{"compound": "ordered Sn0.2Si0.8C", "space_group": "No. 156", "system": "under uniaxial strain of +1% in the [0001] direction", "method": "GGA-PBE", "computed band gap [eV]": 0.93}
{"compound": "MoVS4", "space_group": "P-6m2", "system": "+2% biaxial strain in the (0001) plane", "method": "PBE+D3(BJ)", "magnetic moment per atom [Bohr magnetons per atom]": 0.13}
{"compound": "ordered W0.5Mo0.5SSe", "space_group": "No. 6", "system": "-1% biaxial strain parallel to (001)", "method": "rev-vdW-DF2", "computed direct band gap [eV]": 1.102, "expt.": "W0.5Mo0.5SSe (alloy, P63/mmc): optical gap = 1.74 eV (nanostructure, UV-Vis absorbance)"}
{"compound": "K2BiCPO7", "space_group": "No. 11", "system": "under uniaxial strain of +3% in the [100] direction", "method": "GGA-PBEsol", "computed direct band gap [eV]": 3.988}
{"compound": "LaAu3SiAl", "space_group": "No. 10", "system": "under uniaxial strain of -1.5% in the [100] direction", "method": "PET-MAD-S 1.6 (machine-learned potential)", "mean atomic volume [Å³ per atom]": 19.5}
{"compound": "yttrium oxide", "space_group": "No. 11", "system": "+1.5% biaxial strain parallel to (010)", "method": "GGA-PBEsol", "direction-averaged hole mass mh (harmonic mean) [m0]": 1.196, "ΔE vs. the undeformed cell [meV/atom]": 6.119, "average in-plane stress (tensile positive) [GPa]": 4.908}
{"compound": "paraguanajuatite (bismuth selenide)", "system": "-1% biaxial strain parallel to (0001)", "method": "PBE+D3(BJ)", "(0001) out-of-plane strain [%]": 1.056}
{"compound": "ordered Ge0.5Si0.5O2", "space_group": "No. 173", "system": "-3% biaxial strain parallel to (0001)", "method": "vdW-DF-cx", "computed direct band gap [eV]": 4.308}
{"compound": "Si3Ge2Sn", "space_group": "No. 156", "system": "+3.6% biaxial strain in (0001), no Poisson relaxation", "method": "GFN1-xTB (tight binding)", "ΔE vs. the undeformed cell [meV/atom]": 27.40, "average in-plane stress (tensile positive) [GPa]": 4.422}
{"compound": "GeBiGa3Te7", "space_group": "P3m1", "system": "+1.5% biaxial strain in the (0001) plane, other dimensions held", "method": "rVV10", "computed band gap [eV]": 0.00}
{"compound": "SrMgHfTiO6", "space_group": "No. 47", "method": "MACE-MPA-0 (machine-learned potential)", "mean atomic volume [Å³ per atom]": 12.8}
{"compound": "MgCoTi2O6", "space_group": "No. 146", "system": "under uniaxial strain of +1.2% in the [1-100] direction", "method": "GGA-PBE", "magnetic moment per atom [Bohr magnetons per atom]": 0.30}
{"compound": "LiCoOSe", "space_group": "No. 160", "system": "at a pressure of 6 GPa", "method": "GGA-PBEsol", "volumetric change [%]": -8.741}
{"compound": "EuZn2Ge2", "space_group": "No. 139", "system": "keeping the EuNi2Ge2 lattice", "method": "GGA-PBE", "magnetic moment per atom [Bohr magnetons per atom]": 1.39, "expt.": "unstrained EuZn2Ge2 (I4/mmm): saturation moment per atom = 1.32 μB (powder, in a saturating field, 2 K, magnetization at 5.5 T)"}
{"compound": "Hg2SSe", "space_group": "R-3m", "method": "PET-MAD-S 1.6 (machine-learned potential)", "mean atomic volume [Å³ per atom]": 22.5}
{"compound": "Fe5Pt2", "space_group": "No. 12", "method": "GGA-PBEsol", "ρ_calc [g/cm3]": 12.55, "mean nearest-neighbor separation [Å]": 2.529, "cell parameter a [Å]": 8.698, "b lattice parameter [Å]": 2.638, "cell length c [Å]": 7.774, "lattice angle β of the conventional cell [degrees]": 96.84}
{"compound": "Hf2ZrTiO8", "space_group": "Pmm2", "system": "+1% biaxial strain in the (001) plane", "method": "GGA-PBEsol", "mean atomic volume [Å³ per atom]": 19.5}
{"compound": "iron palladium", "space_group": "No. 166", "system": "moments aligned ferromagnetically", "method": "GGA-PBE", "mean atomic volume [Å³ per atom]": 14.0}
{"compound": "Co4NiSi10", "space_group": "No. 12", "method": "PET-OMat-S (machine-learned potential)", "bulk modulus B0 [GPa]": 164}
{"compound": "K2NaCl3", "space_group": "No. 164", "system": "P-3m1-ordered, unlike-pair fraction 33%", "method": "GGA-PBEsol", "computed band gap [eV]": 4.81}
{"compound": "ZrMoTe4", "space_group": "No. 31", "method": "rev-vdW-DF2", "mean atomic volume [Å³ per atom]": 27.8}
{"compound": "ordered Ga0.5Al0.5P0.5Sb0.5", "space_group": "No. 25", "system": "+2% biaxial strain parallel to (010)", "method": "PBE0", "remark": "doubtful: the step to a band edge, which was taken from another method's bands, may not hold here", "computed direct band gap [eV]": 1.507}
{"compound": "ZrHfSiO6", "space_group": "P2", "system": "at 0.5 GPa", "method": "PET-MAD-S 1.6 (machine-learned potential)", "mean atomic volume [Å³ per atom]": 20.5}
{"compound": "Cu2MnN2", "space_group": "P-3m1", "method": "SevenNet-l3i5 (machine-learned potential)", "remark": "doubtful: it relaxed to a cell whose proportions differ from the given one's by over 8%", "formation energy [eV per atom]": 0.25}